Simulation summary

Ti2RhC in R-3m / r²SCAN-L / density of states within about 0.4 eV of the Fermi level: 0.672 states/eV per atom
V4Ga3Si5 in P1 / DFT (PBEsol) (remark: doubtful: the reference from which the result counts may be unsound) / energy of mixing from VGa2 and VSi2 in the Fddd structure: -11.85 meV/atom
Y3GeTe2 in C2/m, lutetium incorporated on the yttrium sublattice (site 2 of 2), substituted fraction x = 1/18 / DFT (r2SCAN) / substitution energy: 0.42 eV
manganese diantimonide in Pa-3, (111) slab, t_film = 7.5 Å / vdW-DF-cx / work function: 4.50 eV
LaVO4 in P21/c, P substituting for V, 12.5% P / DFT (LDA) / calculated widest gap near the Fermi level: 3.539 eV / calculated gap between filled and empty levels: 3.539 eV; vs experiment: undoped LaVO4 (monoclinic monazite, P21/c): band gap 3.5 eV (powder)
Mn4FePtNi4, (110) slab, thickness: approx. 9 Å, indexing: ordered cell, substitution: Co for outermost Mn / HISS / density of states within about 0.2 eV of the Fermi level: 0.136 states/eV per atom / spin polarisation near the Fermi level: 22.42 % / largest spin moment on one atom: 4.220 μB
Mg5ZnGa4 in P4/mmm, (110) surface, 7.0 Å film / r²SCAN+SOC (remark: doubtful: the cells may differ in a second way, such as a distortion that only some of them made, so their differences needn't come from the stated change) / work function: 4.03 eV
Mg2CdZnS4 in Cm, (010) slab, t_film = 6.0 Å / DFT (LDA) / calculated band gap: 2.57 eV